{"compound": "BaSr₂ZnSi₂O₈", "space_group": "P3̄m1, no. 164", "method": "PBEsol", "volume [Å³ per atom]": 13}
{"compound": "L12 Pt₃Sn", "method": "r2SCAN", "volume [Å³ per atom]": 16, "measured": "volume 16.00 Å³/atom (diffraction)"}
{"compound": "Sc₂Rh₄Cu₂B", "space_group": "I4/mmm, no. 139", "method": "HSE06", "volume [Å³ per atom]": 14}
{"compound": "MgHfSiO₅", "space_group": "Cc, no. 9", "method": "PET-OMAD-S (machine-learned potential)", "volume [Å³ per atom]": 12}
{"compound": "delafossite silver indium oxide", "space_group": "R3̄m, no. 166", "method": "OFR2", "volume [Å³ per atom]": 15, "measured": "volume 14.63 Å³/atom (diffraction)"}
{"compound": "CuGa₂S₃Br", "space_group": "Cm, no. 8", "method": "PBEsol", "volume [Å³ per atom]": 21}
{"compound": "Zr₄TiGa", "space_group": "P4/mmm, no. 123", "method": "r2SCAN", "volume [Å³ per atom]": 21}
{"compound": "Hf₂SnSe₄Te₂", "space_group": "P3m1, no. 156", "method": "r2SCAN+D3(BJ)", "volume [Å³ per atom]": 28}
{"compound": "Sb₄Se₄TeS", "space_group": "P2/m, no. 10", "method": "r2SCAN+D3(BJ)", "volume [Å³ per atom]": 28}
{"compound": "In4GeSb2Se", "space_group": "I-42m", "method": "PET-MAD-S 1.6+D3(BJ) (machine-learned potential)", "volume [Å³ per atom]": 32}
{"compound": "Y₃ZrTi₂N₆", "space_group": "C2/m, no. 12", "method": "HISS", "volume [Å³ per atom]": 12}
{"compound": "Ca₆SnO₈", "space_group": "Fm3̄m, no. 225", "system": "P = 3 GPa", "method": "r2SCAN+D3(BJ)", "volume [Å³ per atom]": 14}
{"compound": "MgYAlPb2", "space_group": "P3m1", "method": "HSE06", "volume [Å³ per atom]": 27}
{"compound": "CsSnCO₃F", "space_group": "P6̄m2, no. 187", "method": "PBEsol", "volume [Å³ per atom]": 17}
{"compound": "CdZnSn₂Sb₄", "space_group": "I4̄, no. 82", "system": "P = 4.5 GPa", "method": "PET-OMat-S (machine-learned potential)", "volume [Å³ per atom]": 31}
{"compound": "Li₂BaCaSb₂", "space_group": "P3̄m1, no. 164", "method": "PBE0", "volume [Å³ per atom]": 28}
{"compound": "CuCdAlTe3", "space_group": "Cm", "method": "PET-MAD-S 1.6 (machine-learned potential)", "volume [Å³ per atom]": 30}
{"compound": "KAgO2", "space_group": "C2/c", "system": "+1% biaxial strain in the (001) plane", "method": "PET-OMat-S (machine-learned potential)", "volume [Å³ per atom]": 21}
{"compound": "Ba₂AgCu", "space_group": "P4/mmm, no. 123", "method": "r2SCAN+D3(BJ)", "volume [Å³ per atom]": 31}
{"compound": "In₂Ga₆Se₇S", "space_group": "P3m1, no. 156", "method": "HSE06+D3(BJ)", "volume [Å³ per atom]": 24}
{"compound": "Ba₂AuP", "space_group": "R3m, no. 160", "method": "MACE-MPA-0 (machine-learned potential)", "volume [Å³ per atom]": 37}
{"compound": "w-aluminium nitride", "method": "PET-OMat-S+D3(BJ) (machine-learned potential)", "volume [Å³ per atom]": 10, "measured": "volume 10.43 Å³/atom (diffraction)"}
{"compound": "Hf₂CSi", "space_group": "P6₃/mmc, no. 194", "method": "HSE12", "volume [Å³ per atom]": 15}
{"compound": "Y₄PAsBiSb", "space_group": "P2/m, no. 10", "method": "SOGGA", "volume [Å³ per atom]": 26}